formula	symmetry	case	method	remark	result	experiment
In3Al3As5Sb	#156	-	PBEsol	-	theoretical bandgap 0.0 eV	-
ordered PuSe0.25S0.75	#221	(001) in-plane biaxial strain of +2.4%, no out-of-plane cell relaxation	PBEsol	-	near-Fermi-level density of states (DOS, window half-width ≈ 0.2 eV) 3.322 states/eV per atom; spin polarization near EF 90.77 %; largest on-site spin moment 4.960 μ_B; average in-plane stress (tensile positive) 4.814 GPa	-
AlPSnS	#156	-	HSE06+D3	-	theoretical bandgap 1.6 eV	-
ordered In0.625Ga0.375Te0.5Se0.5	#156	at p = 2 GPa	HSE06+D3	-	theoretical bandgap 0.7 eV	-
Hf2WAl2Ga	C2/m	+2.25% shear strain between [001] and [010]	HISS+SOC	-	near-Fermi-level density of states (DOS, window half-width ≈ 0.2 eV) 0.418 states/eV per atom; strain energy 2.889 meV per atom; shear stress 2.404 GPa	-
VMnGaC	P-6m2	-	PBEsol	-	unit cell dimension a 2.891 angstrom; unit-cell edge length c 12.35 angstrom; volumetric mass density 6.971 g cm⁻³; nearest-neighbor distance averaged over all atoms 2.125 angstrom	-
CFN	#59	-	vdW-DF3-opt1	-	mean atomic volume 16 A^3/atom	-
MgSn2Se3	#12	Imm2 atomic arrangement	r²SCAN	-	ΔE relative to the Immm configuration 0.002 meV per atom	-
Y5Sc3Bi6As2	#166	-	HSE06	doubtful: it includes the strain energy of another functional's geometry	formation energy per atom -1.1 eV atom⁻¹	-
Hf4WMn5	#123	-	r²SCAN	-	magnetic moment per atom 0.3 μB per atom	-
C4Br4S3	#2	at p = 1 GPa	HSE06+D3	-	maximum first-shell bond length around sulfur 1.724 angstrom; relative change in volume ΔV/V0 -10.82 %	-
Ti2AsPSe8	#12	-3.6% equibiaxial strain in (001)	r2SCAN+D3(BJ)	-	theoretical bandgap 0.0 eV	-
Fe5Al	#12	FM	r²SCAN	-	magnetic moment per atom 2.1 μB per atom	-
TaMnRh6	#123	-	LDA	doubtful: it includes the strain energy of another functional's geometry	formation energy per atom -0.3 eV atom⁻¹	-
As2TeSeBr2	#6	62% unlike-species pairs, Pm ordering	HSE06+D3(BJ)	-	theoretical bandgap 1.3 eV	-
FeCo7	#225	+2% equibiaxial strain in (001)	PBEsol	-	volumetric mass density 9.143 g cm⁻³; nearest-neighbor distance averaged over all atoms 2.451 angstrom; minimum first-shell coordination distance d_min of Fe 2.451 angstrom; maximum first-shell bond length around iron 2.506 angstrom; (001) out-of-plane strain -2.542 %	-
SrCa2Ga4O9	#155	-	PBEsol	-	mean atomic volume 12 A^3/atom	-
CSe2 (carbon diselenide)	#167	-	vdW-DF2	-	mean atomic volume 33 A^3/atom	-
C15 TaV2	Fd-3m	-	r²SCAN	-	unit cell dimension a 7.107 angstrom; volumetric mass density 10.46 g cm⁻³; nearest-neighbor distance averaged over all atoms 2.657 angstrom	a = 7.16 Å (MgCu2 type, neutron diffraction)
ordered CaAl0.5Ga0.5N	#99	keeping the Ca2InGaN2 lattice	SCAN	doubtful: the k-mesh, or the interpolation on it, may be too coarse	near-Fermi-level density of states (DOS, window half-width ≈ 0.2 eV) 0.136 states/eV per atom	-
Br (bromine)	#64	at p = 2 GPa	r2SCAN+D3(BJ)	-	mean atomic volume 28 A^3/atom	Br (Cmce) at ambient pressure: volume = 32.99 Å³/atom (170 K, diffraction)
TiSnSe	#129	-	BEEF-vdW	-	formation energy per atom -0.4 eV atom⁻¹	-
Nb6GaSn	Pm-3	-	r²SCAN	-	near-Fermi-level density of states (DOS, window half-width ≈ 0.2 eV) 1.457 states/eV per atom	-
ordered Cd0.25Hg0.75Se	#160	-	Stillinger-Weber (force field)	-	mean atomic volume 28 A^3/atom	-
Ba2Cu2ZnO2S2	#139	keeping the Sr2Cu2ZnO2S2 lattice	HSE06	-	nearest-neighbor distance averaged over all atoms 2.319 angstrom; ⟨d⟩ from the Ba site to its 4 NNs 2.651 angstrom	-
YB6	Pm-3m	+1% biaxial strain in the (110) plane	PBEsol	-	mean atomic volume 10 A^3/atom	-
TiMoCo8Al2	P3m1	-	r²SCAN	doubtful	C11 227.0 GPa; C12 192.3 GPa; C13 137.0 GPa; C33 305.4 GPa; C44 -19.07 GPa	-
ordered Mg0.25Cd0.75Se0.75Te0.25	#156	-	PBEsol	-	mean atomic volume 29 A^3/atom	-
CdHgOTe	P-4	+1.5% biaxial strain in the (001) plane	PBEsol	-	mean atomic volume 24 A^3/atom	-
H-type lanthanum disilicate	#2	uniaxially strained by +1.5% along [010]	PET-MAD-S 1.6 (machine-learned potential)	-	mean atomic volume 13 A^3/atom	unstrained La2Si2O7 (P-1): volume = 13.17 Å³/atom (diffraction)
ordered Hg0.2Zn0.8S0.6Se0.4	#44	+2.4% equibiaxial strain in (100)	PBEsol	-	strain energy 9.019 meV per atom; average in-plane stress (tensile positive) 2.856 GPa	-
Ti5CrMn6	#71	uniaxially strained by +3% along [010]	PBEsol	-	near-Fermi-level density of states (DOS, window half-width ≈ 0.4 eV) 0.961 states/eV per atom; strain energy 10.85 meV per atom; uniaxial tensile stress (negative in compression) 9.057 GPa	-